When Mo4Fe in I4/m is calculated with DFT (PBEsol), the average volume per atom is 14.5 Å^3/atom.
We ran DFT (PBEsol) on cubic CaMgAl4 in F-43m and found that its average volume per atom is 19.8 Å^3/atom.
We ran MACE-MPA-0+D3(BJ) (machine-learned potential) on trigonal Hf2Pt2S3Se5 in P3m1 (under an applied pressure of 2 GPa) and found that its average volume per atom is 20.7 Å^3/atom.
When tetragonal Mg4Sc5Ni in P4/mmm (+2% strain applied along the [001] axis) is calculated with DFT (PBEsol), the average volume per atom is 21.4 Å^3/atom.
We ran GFN1-xTB (tight binding) on TiPtS2Se2 in P-3m1 (remark: doubtful: it relaxed to a cell whose proportions differ from the given one's by over 8%) and found that its average volume per atom is 17.7 Å^3/atom.
When ZrNi2Sb2 in I4/mmm is calculated with PET-OMat-S (machine-learned potential), the average volume per atom is 18.3 Å^3/atom.
When Ti3MoAl2 in P4/mmm is calculated with PET-MAD-S 1.6 (machine-learned potential), the average volume per atom is 16.1 Å^3/atom.
In the lab, C6H5NO3 (P21/m) at ambient pressure shows a volume of 9.91 Å³/atom (125 K, diffraction). We ran HSE06+D3 on monoclinic C6H5NO3 in P2_1/m (under an applied pressure of 1 GPa) and found that its average volume per atom is 9.3 Å^3/atom.